We ran DFT (PBEsol) on CsTlGe2Cl6 (P4/mmm) and found that its mass per unit volume is 4.170 g/cm³, its average nearest-neighbor distance ⟨dNN⟩ is 2.787 Å, its a-axis lattice constant is 5.164 Å, its unit cell dimension c is 10.38 Å and its mean distance d_avg of the 12 nearest atoms from the Tl site is 3.610 Å. We ran PET-OMAD-S (machine-learned potential) on LaSc3N4 (Cmmm) and found that its bulk modulus B0 is 168 GPa. We ran DFT (PBE) on Mn4GaAlB4 (C2/m) and found that its average volume per atom is 9.2 A^3/atom. When hexagonal lanthanum tribromide (#176) is calculated with DFT (PBE), the average volume per atom is 32.4 A^3/atom. When LaBr3 (P63/m) is measured, the volume is 30.98 Å³/atom (diffraction). When Ag3Sb (#187) ((0001) plane strained biaxially by +2%, remaining dimensions unchanged) is calculated with AM05 (remark: doubtful), the average DOS within approximately ±0.2 eV of the Fermi level is 0.361 states/eV per atom and the Fermi-surface average of vF is 9.444 10⁵ m/s. When hcp Al (P63/mmc) (+4.5% shear strain between [1-100] and [11-20]) is calculated with DFT (PBEsol), the lowest zone-center optical phonon frequency (negative if imaginary) is 145.4 cm-1. When Na2NiO2 (#71) is calculated with r2SCAN meta-GGA, the computed energy band gap is 1.11 eV. When LiPtO6Cl (#149) is calculated with DFT (PBE), the elastic modulus C13 is 12.45 GPa, the elastic modulus C33 is 70.68 GPa, the elastic modulus C44 is 6.83 GPa and the Poisson's ratio νH in the Hill approximation is 0.320. We ran DFT (PBEsol) on HfWTi2Si4 (#6) ((001) plane strained biaxially by +3%, remaining dimensions unchanged) and found that its average DOS within approximately ±0.2 eV of the Fermi level is 0.621 states/eV per atom, its strain energy per atom is 32.04 meV per atom and its average in-plane stress (σxx + σyy)/2 (tensile > 0) is 10.86 GPa. We ran DFT (PBEsol) on SiGe (#156) and found that its elastic modulus C33 is 172.9 GPa, its elastic modulus C44 is 50.05 GPa, its Poisson's ratio νH in the Hill approximation is 0.225, its empirically predicted hardness HV is 8.258 GPa, its longitudinal wave velocity of the polycrystalline aggregate is 6.295 km s⁻¹ and its polycrystalline transverse sound velocity is 3.749 km s⁻¹. When H2NbSbO6 (#148) is calculated with DFT (PBE), the computed minimum direct energy gap is 2.625 eV. When Ge2HfN4 (#6) is calculated with DFT (PBE) (remark: doubtful), the directionally averaged hole effective mass (harmonic mean) is 1.363 m₀.